DFT results

Q: What does PBEsol give for cubic YSc₃Pt₄Bi₄ (space group P4̄3m)?
A: The theoretical bandgap energy is 0.0 eV.

As measured, In2O3 (R-3c) has an optical gap of 3.08 eV (rhombohedral (corundum-type), from the matched diffraction card and hexagonal indexing, powder, UV-visible absorption).
Task: estimate the HSEsol result for corundum-type In2O3 (space group R-3c).
Answer: theoretical bandgap energy 2.6 eV

Task: estimate the HSE06+D3(BJ) result for a (112̄0)-oriented film of InBP₂ (roughly 7 angstroms thick, using the ordered phase's crystallographic axes, outermost phosphorus atoms replaced by antimony).
Answer: theoretical bandgap energy 1.0 eV

Q: What does HSE06 give for tetragonal Ti₅CoIn₂N₂ (space group I4/mmm) (remark: not the ground state)?
A: The theoretical bandgap energy is 0.0 eV.

Q: What does PBE give for the (112̄0) facet of trigonal PtCuAl₃ (space group P3m1) (8.4 Å thick film)?
A: The theoretical bandgap energy is 0.0 eV.

Q: What does PBE give for the (110) facet of tetragonal ScAg₂ (space group I4/mmm) (12.6 Å thick film)?
A: The theoretical bandgap energy is 0.0 eV.

Experimentally, bulk InS (β, orthorhombic, Pnnm) has a band gap of 2.07 eV (indirect).
Q: What does PBEsol give for a 2D sheet of hexagonal InS (space group P6₃/mmc) (N = 4 layers)?
A: The theoretical bandgap energy is 1.0 eV.

Task: estimate the PBE0@PBE result for the (001) facet of tetragonal ZrGeO₄ (space group I4₁/a) (8.0 Å thick film).
Answer: theoretical bandgap energy 6.3 eV

Q: What does r²SCAN+rVV10 give for the (111) facet of Cu3Au-type Pt₃Zn (4.5 Å thick film)?
A: The theoretical bandgap energy is 0.0 eV.

As measured, CdI2 (P63mc) has a band gap of 3.2 eV (an indirect gap, at an unstated temperature, by optical absorption, on a single crystal).
Q: What does PBE+D3(BJ) give for a sheet of 4H-CdI2 (space group P63mc) (2 layers)?
A: The theoretical bandgap energy is 2.3 eV.

Q: What does HSE06@PBE give for the (10-10) surface of Ga5AlN6 (space group P31m) (4.8 Å film)?
A: The theoretical bandgap energy is 2.6 eV.

Task: estimate the PBEsol result for In2AlAsSb2 (space group Cm).
Answer: theoretical bandgap energy 0.0 eV